Simulation summary

With PBEsol, we obtain for tetragonal Y6Cd2AlIn3 (I4mm) (remark: without LO-TO splitting) a maximum zone-center phonon frequency (no LO-TO splitting) of 229 cm-1.
Calculations on kesterite-type Cu2ZnGeS4 (-1.5% (110) biaxial strain) with HSE06 (remark: without LO-TO splitting) yield a maximum zone-center phonon frequency (no LO-TO splitting) of 391 cm-1.
Calculations on In3Al2P3As2 (Imm2) (-2% biaxial strain in the (001) plane) with PBEsol (remark: without LO-TO splitting) yield a maximum zone-center phonon frequency (no LO-TO splitting) of 422 cm-1.
With MACE-MPA-0 (machine-learned potential), we obtain for wurtzite ZnTe (+1% (11-20) biaxial strain) (remark: without LO-TO splitting) a maximum zone-center phonon frequency (no LO-TO splitting) of 164 cm-1. In experiments on unstrained ZnTe (zinc blende, F-43m), the highest zone-centre phonon is 177 cm⁻¹ (single crystal, 300 K, off-resonance Raman).
Calculations on tetragonal Hg2GeSiAs4 (I-42m) with r2SCAN (remark: without LO-TO splitting) yield a maximum zone-center phonon frequency (no LO-TO splitting) of 369 cm-1.
Calculations on monoclinic Ag2MgGeSeTe3 (Cm) with PBEsol (remark: without LO-TO splitting) yield a maximum zone-center phonon frequency (no LO-TO splitting) of 253 cm-1.
With rVV10, we obtain for 1T-TaS2 (remark: without LO-TO splitting) a maximum zone-center phonon frequency (no LO-TO splitting) of 359 cm-1. Experiment gives TaS2 (2H, P63/mmc) a highest zone-centre phonon of 404 cm⁻¹ (single crystal, 300 K, Raman spectroscopy).
Calculations on cubic BaSrMgMoO6 (F-43m) with r2SCAN (remark: without LO-TO splitting) yield a maximum zone-center phonon frequency (no LO-TO splitting) of 808 cm-1.
With vdW-DF3-opt2, we obtain for zinc-blende GaSb (F-43m) (at 1.5 GPa) (remark: without LO-TO splitting) a maximum zone-center phonon frequency (no LO-TO splitting) of 222 cm-1. Experimentally, GaSb (zinc blende, F-43m) at ambient pressure has a highest zone-centre phonon of 225.6 cm⁻¹ (Raman scattering).
With MACE-MPA-0 (machine-learned potential), we obtain for WNi2Al (P4/mmm) (remark: without LO-TO splitting) a maximum zone-center phonon frequency (no LO-TO splitting) of 286 cm-1.
With WC, we obtain for HfCr2 (Fd-3m) (remark: without LO-TO splitting) a maximum zone-center phonon frequency (no LO-TO splitting) of 362 cm-1.
With PET-OMat-S+D3(BJ) (machine-learned potential), we obtain for GaPSiTe (P3m1) (remark: without LO-TO splitting) a maximum zone-center phonon frequency (no LO-TO splitting) of 437 cm-1.
Calculations on orthorhombic Lu2Pt2Al (Immm) (at the lattice parameters of Lu2Ni2Al) with r2SCAN (remark: without LO-TO splitting) yield a maximum zone-center phonon frequency (no LO-TO splitting) of 433 cm-1.
Calculations on trigonal HfMo2C2N (P3m1) with PET-OMat-S (machine-learned potential) (remark: without LO-TO splitting) yield a maximum zone-center phonon frequency (no LO-TO splitting) of 622 cm-1.
Calculations on rhombohedral Hf3N (R-3c) with PET-MAD-S 1.6 (machine-learned potential) (remark: without LO-TO splitting) yield a maximum zone-center phonon frequency (no LO-TO splitting) of 522 cm-1.
With HSE06, we obtain for tetragonal Zr2TiAu (P4/mmm) (+1.6% equibiaxial strain in (100), other strain components zero) (remark: without LO-TO splitting) a maximum zone-center phonon frequency (no LO-TO splitting) of 227 cm-1.